First-principles data

[PBE] zinc-blende SiGe (space group F-43m): theoretical smallest direct gap = 1.368 eV
[GW (G₀W₀@PBE)] zinc-blende aluminum phosphide (space group F4̄3m), -3% biaxial strain in the (110) plane, other dimensions held: theoretical smallest direct gap = 4.282 eV; vs expt.: unstrained AlP (F-43m): smallest direct gap = 3.6 eV (298 K, at zone centre)
[HSE06@PBE] ZrSe2 (space group P42/nmc): theoretical smallest direct gap = 1.498 eV; vs expt.: ZrSe2 (P-3m1): smallest direct gap = 1.61 eV
[optB88-vdW] 1T-tin diselenide (space group P3̄m1): theoretical smallest direct gap = 0.441 eV; vs expt.: smallest direct gap = 1.62 eV (optical measurement)
[HSE06@PBE] InGaS₃ (space group R32), +1.6% biaxial strain in the (0001) plane, other dimensions held: theoretical smallest direct gap = 1.295 eV; vs expt.: unstrained InGaS3 (P61): band gap = 2.73 eV (imaging spectroscopic ellipsometry)
[HSE06] cubic potassium hexachlorostannate (space group Fm3̄m), +2.25% biaxial strain in the (001) plane, other dimensions held: theoretical smallest direct gap = 3.817 eV
[HSE06@PBE] indium tantalate (space group P4̄m2): theoretical smallest direct gap = 5.029 eV
[TPSS] Mg₂H₂GeO₅ (space group Imm2), on the lattice of Mg2H2SiO5: theoretical smallest direct gap = 4.381 eV
[PBEsol] Ga3AsSb2 (space group Imm2), +3.6% shear strain between [010] and [001] (remark: doubtful: the gap is so narrow that the bands may be crossed or inverted): theoretical smallest direct gap = 0.079 eV
[PBEsol0] Na₂Au₂TeSe (space group P4mm), at 1 GPa (remark: doubtful: the k-mesh, or the interpolation on it, may be too coarse): theoretical smallest direct gap = 0.686 eV
[r²SCAN] InAlGa2As4 (space group Cm): theoretical smallest direct gap = 0.632 eV
[rev-vdW-DF2] Sc₂Ge₂Se₅ (space group P3̄m1): theoretical smallest direct gap = 0.808 eV
[PBEsol] rhombohedral barium titanate: theoretical smallest direct gap = 2.647 eV; vs expt.: BaTiO3 (P4mm): smallest direct gap = 3.05 eV (298 K, optical absorption)
[PBE0] 2H-tungsten diselenide: theoretical smallest direct gap = 2.839 eV; vs expt.: smallest direct gap = 1.69 eV (0 K, reflectance of the A exciton)
[PBE] MgZnAl₄O₈ (space group F4̄3m): theoretical smallest direct gap = 4.516 eV
[GFN1-xTB (tight binding)] GeSi₇C₈ (space group R3m): theoretical smallest direct gap = 2.610 eV